Calculations on a neutral In-site vacancy in beta-InSe in P6_3/mmc, #194 (32-atom host supercell) with r2SCAN+D4 (remark: doubtful: the moment doesn't fit the electron count, so bands are partly filled on this k-mesh) yield a computed largest energy gap near the Fermi level of 0.392 eV and a computed energy separation between the highest filled and lowest empty states of 0.000 eV. As measured, InSe (P63/mmc) has a band gap of 1.34 eV (as the energy of the lowest free exciton, at 17 K, by optical absorption, on a single crystal).
With DFT (LDA), we obtain for Se-site Sb (next to 3 W) in MoWS2Se2 in P3m1, #156 (site fraction 1/8) (remark: doubtful) a M_tot per cell of 0.000 μB and a largest single-site spin moment (m_max) of 0.000 μB.
Calculations on a neutral Se-site vacancy in Pb4SeTe3 in R-3m, #166 (32-atom host supercell) with DFT (LDA) yield an average outward displacement of the defect's nearest neighbors of -0.082 angstrom and a largest host-atom relaxation distance of 0.097 angstrom.
Calculations on MnFe3 in R-3m with DFT-PBEsol (remark: doubtful) yield a lattice parameter along the a axis of 2.416 angstrom, a unit-cell edge length c of 23.68 angstrom, a calculated density of 9.259 g/cm³, a mean nearest-neighbour (NN) spacing of 2.413 angstrom and a smallest interatomic separation of 2.412 angstrom.
Calculations on neutral N on the P site in Al4N3P in Pm, #6 (+1.5% biaxial strain in the (001) plane of the ordered structure, 32-atom supercell, referenced to the pure elements) with SevenNet-l3i5 (machine-learned potential) yield a formation energy E_f of -2.31 eV.
With DFT-PBE, we obtain for a (001)-oriented film of Ag2Mg (film thickness ca. 10 Å, {0001} surface in the underlying hexagonal setting, Sn substitution at the outermost Ag positions) a density of states within about 0.2 eV of the Fermi energy of 0.327 states/eV per atom.
Calculations on the (110) surface of WCrN2 in I4mm (5.9 Å film) with DFT-PBE (remark: doubtful: the k-mesh, or the interpolation on it, may be too coarse) yield a density of states within about 0.2 eV of the Fermi energy of 0.431 states/eV per atom.
Calculations on 2H-TaS2 with DFT (LDA) yield a density of states within about 0.2 eV of the Fermi energy of 0.766 states/eV per atom.